Calculated properties

At the HSE06 level, Gd2MoO2 (#139) (+1% uniaxial strain along [001]) shows a calculated bandgap energy of 0.00 eV. According to r²SCAN, Ta4V6GeSi (P-3m1) (+2% biaxial strain in the (0001) plane) has an average volume per atom of 15.1 Å3/atom. At the RPA@PBEsol level, FeMn2Ni (P2/m) (remark: doubtful: it includes the strain energy of another functional's geometry) shows a formation energy per atom of 0.06 eV per atom. According to r²SCAN, Y2FeNiGe4 (#38) has a θ_D from the mean sound velocity of 289.3 K. According to r²SCAN+SOC, HfTi3C3Si (#160) has a calculated bandgap energy of 0.00 eV. At the HSE06+D3(BJ) level, ScSbTe3 (Cmc21) shows a calculated smallest valence-to-conduction band gap at the same k-point of 1.437 eV. According to PET-MAD-S 1.6 (machine-learned potential), Ag2CuIn (#156) has a lowest zone-centre optic mode frequency (negative when imaginary) of 63.70 cm^-1. According to WC, B2 MgLa (#221) has a density of states within about 0.2 eV of the Fermi energy of 1.062 states/eV per atom and a Fermi velocity averaged over the Fermi surface of 3.403 10⁵ m/s. According to PBEsol, Cd3ZnTe2Se2 (Cm) (P1 order with 50% unlike pairs) has a relative energy E_rel (reference: C2 ordering) of 2.234 meV atom⁻¹. At the AM05 level, Hf2SnTe6 (C2/m) shows a calculated bandgap energy of 0.00 eV. According to PBEsol, ZnGa2O4 (Cmcm) has a m_e* of 0.20 m_0. At the MACE-MPA-0 (machine-learned potential) level, Mg3CdZn3O7 (#160) (-2.4% biaxial strain in the (0001) plane) shows an E_strain of 10.13 meV atom⁻¹ and a mean in-plane normal stress in the tension-positive convention of -5.403 GPa. At the PBEsol level, NaCaIrH6 (#129) (-0.8% biaxial strain in the (001) plane) shows a m_e* of 0.52 m_0. At the rVV10 level, C10H4F2O2Se (#62) shows a bulk modulus B of 15 GPa. At the r²SCAN+rVV10 level, C2H2Cl4 (#14) (at 2 GPa) shows an average volume per atom of 15.5 Å3/atom. At the HSE06 level, Re3Pt12Ni (P4/mmm) shows a density of states within about 0.4 eV of the Fermi energy of 0.563 states/eV per atom, a spin polarization around the Fermi energy of 23.79 % and a largest local magnetic moment (spin contribution) of 2.215 Bohr magnetons. At the r²SCAN level, Fe3Pt2Pd3 (#115) (on the lattice of Fe3Pt2Ni3) shows a calculated bandgap energy of 0.00 eV. At the MS-B86bl level, LaCuO3 (R-3c) shows a density of states within about 0.2 eV of the Fermi energy of 0.261 states/eV per atom. According to PET-OMat-S (machine-learned potential), MgAg2HfSe4 (#82) has a lowest zone-centre optic mode frequency (negative when imaginary) of 26.96 cm^-1. At the EAM (force field) level, FePdCu2 (I-4m2) (remark: without LO-TO splitting) shows a maximum zone-center phonon frequency (no LO-TO splitting) of 252 cm^-1. According to r²SCAN, In7Pb5 (Pmm2) has an average volume per atom of 28.6 Å3/atom. At the SevenNet-0 (machine-learned potential) level, Ti4Fe (I4/m) shows a lowest zone-centre optic mode frequency (negative when imaginary) of 101.0 cm^-1. According to r²SCAN, WMnFeAl (#216) has an average volume per atom of 12.3 Å3/atom. At the HSE06 level, Fe3Mn2Pt4Au3 (#10) (remark: doubtful: it includes the strain energy of another functional's geometry) shows a formation energy per atom of -0.35 eV per atom. According to rev-vdW-DF2, Mn2Cl2BrI (#160) has a formation energy per atom of -0.96 eV per atom. At the r²SCAN level, Ba2AgGa2O6 (C2/m) shows a calculated bandgap energy of 0.00 eV. According to DD-RSH-CAM, scheelite-type ScVO4 (#88) has a calculated bandgap energy of 4.88 eV. Measurements on ScVO4 (I41/amd) find an optical gap of 3.49 eV (77 K, lowest band of the luminescence excitation spectrum). At the PET-OMat-S (machine-learned potential) level, HfFe4Pd (F-43m) (remark: without LO-TO splitting) shows a maximum zone-center phonon frequency (no LO-TO splitting) of 331 cm^-1. According to PBEsol, FeIr2Zn (#123) (+3% biaxial strain in the (001) plane, other dimensions held) has an average nearest-neighbor distance of 2.626 Å, a minimum distance from Zn to its nearest neighbors of 2.734 Å and a largest Zn–ligand distance in the first coordination shell of 2.797 Å. At the GAM level, Ru4Co5 (#139) shows a net magnetization of 1.31 μB/atom. According to SevenNet-0 (machine-learned potential), LuGaB2O6 (R-3) (+1.5% biaxial strain in the (0001) plane) has an average volume per atom of 10.2 Å3/atom. According to r²SCAN, CrCo2PdN (#123) (remark: doubtful) has an average volume per atom of 11.3 Å3/atom.